We ran SOGGA on a neutral S vacancy (site 3 of 5) in HfTi4S10 [P-3m1] (45-atom cell, from the pure elements) (remark: doubtful: it includes the strain energy of another functional's geometry) and found that its formation energy is 1.8 eV.

We ran r2SCAN+rVV10 on Bi substituting for Li in Li2O [Fm-3m] (1 in 32) and found that its calculated widest gap near the Fermi level is 1.761 eV and its calculated gap between filled and empty levels is 1.761 eV. In the lab, undoped Li2O (Fm-3m) shows an optical gap of 6.6 eV (optical absorption).

We ran PET-OMat-S (machine-learned potential) on the (10-11) surface of Li3In2 [R-3m] (7.8 Å film) and found that its surface energy is 0.7 J/m2.

We ran hybrid DFT (HSE06) on MgZrRhIn (110) [#216] (4.6 Å film) and found that its work function is 3.8 eV.

We ran hybrid DFT (HSE06) on RuCo₂Ni₂Al₅ [#8] and found that its density of states within about 0.4 eV of the Fermi level is 0.174 states/eV per atom, its spin polarisation near the Fermi level is -0.27 % and its largest spin moment on one atom is 1.511 μB.

When the (11-20) surface of BeZn4S3Te2 [R3m] (5.9 Å film) is calculated with hybrid DFT (HSE06), the calculated smallest direct gap is 2.564 eV.

We ran HISS on a sheet of AgCoCl3 [Cmc21] (2 layers) (remark: not the ground state) and found that its ionization energy is 8.1 eV.

We ran r2SCAN+SOC on purple plague (AuAl2) [Fm-3m] and found that its formation energy is -0.5 eV/atom. In the lab, AuAl2 (Fm-3m) shows a formation enthalpy of -30.2 kcal/mol (298 K).

When substitutional Te on the Ge site (Te_Ge) in pyrochlore In₂Ge₂O₇ (1 in 8) is calculated with BEEF-vdW (remark: doubtful: it includes the strain energy of another functional's geometry), the substitution energy is 2.9 eV.

When Fe₂Al [#141] is calculated with r2SCAN+rVV10, the net magnetic moment is 1.7 μB/atom.

We ran DFT (PBEsol) on NbAu [P4/mmm] and found that its formation energy is -0.2 eV/atom.

We ran DFT (r2SCAN) on FePt₄Pd₄ [#139] and found that its volume is 15 Å³/atom.

When MgHgZnTe₃ (010) [#8] (6.7 Å film) is calculated with PBEsol+D3 (remark: doubtful: it includes the strain energy of another functional's geometry), the surface energy is 0.5 J/m2.

We ran DFT (PBEsol) on substitutional Hg on the Al site (Hg_Al) (site 1 of 4) in CuAl₃ [#166] (1 in 24) and found that its substitution energy is 0.4 eV.

When a (001)-oriented film of AgSnMnTe₃ (about 9 Å thick (on the ordered crystal's own axes), with Se for the outermost Te) is calculated with MS-B86bl, the net magnetic moment is 0.7 μB/atom.

We ran r2SCAN+SOC on V₃PtN (100) [#12] (4.4 Å film) and found that its work function is 4.8 eV.